- ThCr2Si2-type BaRu2As2 [I4/mmm], neutral Ba vacancy, 25-atom cell, from the pure elements: r²SCAN (remark: doubtful: it includes the strain energy of another functional's geometry) ΔE<sub>f</sub> 3.4 eV
- Pb4SnS4Te [Cm], neutral Te interstitial, 30-atom cell, from the pure elements: PW91 (remark: doubtful: it includes the strain energy of another functional's geometry) ΔE<sub>f</sub> 3.5 eV
- hexagonal MoSi<sub>2</sub>: LDA mean atomic volume 13 A^3/atom [experimental value: MoSi2 (I4/mmm): volume = 13.42 Å³/atom (diffraction)]
- TaMo3S8 [Pmm2], neutral S vacancy (site 1 of 4), 24-atom cell: r2SCAN+rVV10 electronic density of states near the Fermi level (within about 0.4 eV) 0.288 states/eV per atom
- ordered Si<sub>0.5</sub>Ge<sub>0.5</sub>O<sub>2</sub> [I4<sub>1</sub>md, no. 109]: TPSS formation energy -2.2 eV atom⁻¹
- NbTe4 [P4/mcc]: PBEsol formation energy -0.3 eV atom⁻¹
- Cu4I3Br [P-43m]: PBEsol mean atomic volume 25 A^3/atom
- Mg<sub>2</sub>PCl [P-6m2, no. 187], (11-20) slab, 11.2 Å thick film: r2SCAN+rVV10 electron affinity 3.1 eV
- TaSnS<sub>4</sub> [P2/m, no. 10]: PBE+D3(BJ) electronic density of states near the Fermi level (within about 0.2 eV) 0.411 states/eV per atom
- ordered In<sub>1.5</sub>Ga<sub>0.5</sub>O<sub>3</sub> [R3, no. 146]: MS2 (remark: doubtful: it includes the strain energy of another functional's geometry) formation energy -1.7 eV atom⁻¹
- CaMgSi [Pnma], (010) surface, 6.6 Å film: PBEsol mean nearest-neighbor separation 2.764 Å, film thickness measured between the outermost atomic centers 4.878 Å, closest atom–atom distance 2.624 Å
- TaWN<sub>2</sub> [Imm2, no. 44], (100) slab, 8.8 Å thick film: PBE surface energy σ 2.2 J m⁻²
- Ba<sub>2</sub>LaCu<sub>3</sub>O<sub>6</sub> [P4/mmm, no. 123]: PBE (remark: doubtful) electronic density of states near the Fermi level (within about 0.4 eV) 0.249 states/eV per atom
- 2H-WSe<sub>2</sub>, neutral interstitial Li atom (Li<sub>i</sub>), in-plane strain: +1% biaxial, plane: (0001), cell size: 24 atoms, μ_Se at the Se-rich limit: optB88-vdW (remark: doubtful: it includes the strain energy of another functional's geometry) ΔE<sub>f</sub> 0.2 eV
- (11-20) Ge3SSeTe surface [P3m1, trigonal], film thickness 4.0 Å: PBEsol surface energy σ 0.3 J m⁻²
- TiCrSe2 [P-3m1], (11-20) surface, 7.1 Å film: PBE (remark: doubtful: it includes the strain energy of another functional's geometry) surface energy σ 0.5 J m⁻²